Zn3Hg5Se4Te4 [Cm, monoclinic]; Stillinger-Weber (force field); cell volume per atom: 28.7 Å³/atom
TaNbWMo3 [P21/m, monoclinic]; r²SCAN; cell volume per atom: 16.4 Å³/atom
ZrTiTeSe2S [P2/m, monoclinic]; rev-vdW-DF2; cell volume per atom: 23.8 Å³/atom
Mo2CSi [P-6m2, hexagonal]; GGA-PBEsol; cell volume per atom: 12.3 Å³/atom
CeSi [Pnma]; GGA-PBEsol; cell volume per atom: 22.3 Å³/atom [experiment: volume = 24.42 Å³/atom (diffraction)]
ellisite (Tl3AsS3) [R3m, rhombohedral]; GGA-PBEsol; cell volume per atom: 25.7 Å³/atom [experiment: volume = 26.41 Å³/atom (diffraction)]
Ir4AgRh2 [Amm2]; r²SCAN; cell volume per atom: 14.5 Å³/atom
BaSr2Ru3O9 [R3m, rhombohedral]; SevenNet-0 (machine-learned potential); cell volume per atom: 13.8 Å³/atom
BaCaRh6Ge4 [P6/mmm]; LDA; cell volume per atom: 17.0 Å³/atom
Sc2FeAg [P4/mmm, tetragonal]; r²SCAN; cell volume per atom: 17.4 Å³/atom
CdCN2 [R-3m]; PET-OMAD-S (machine-learned potential); cell volume per atom: 13.1 Å³/atom [experiment: volume = 13.10 Å³/atom (diffraction)]
LaAuAsH [P3m1, trigonal]; PET-OMat-S+D3(BJ) (machine-learned potential); cell volume per atom: 18.2 Å³/atom
Fr4OCl2 [I4/mmm, tetragonal]; HSE; cell volume per atom: 44.6 Å³/atom
IrNi4 [I4/m, tetragonal]; PET-OMat-S (machine-learned potential); cell volume per atom: 11.6 Å³/atom
PtTe5 [P2/m, monoclinic]; r²SCAN; cell volume per atom: 30.1 Å³/atom
CaRuB [P4/nmm, tetragonal]; r²SCAN; cell volume per atom: 21.4 Å³/atom
Pt2Ni [I41/amd, tetragonal]; r²SCAN; cell volume per atom: 14.0 Å³/atom
V2Se3SN6Cl4 [P1, triclinic]; PET-OMat-S+D3(BJ) (machine-learned potential); cell volume per atom: 18.8 Å³/atom
AuInBi [C2/m]; GGA-PBEsol; cell volume per atom: 25.7 Å³/atom
FrKCl2 [R-3m, rhombohedral]; r²SCAN; cell volume per atom: 37.9 Å³/atom
Ba8SbAs3H4 [I4mm]; GGA-PBEsol; cell volume per atom: 28.3 Å³/atom
BaZn2Al4Ga [Immm, orthorhombic]; r²SCAN; cell volume per atom: 20.0 Å³/atom
Pt5Cu4 [I4/mmm, tetragonal]; PET-OMAD-S (machine-learned potential); cell volume per atom: 13.5 Å³/atom
ScFe4As2 [P42/mnm]; GGA-PBEsol; cell volume per atom: 12.8 Å³/atom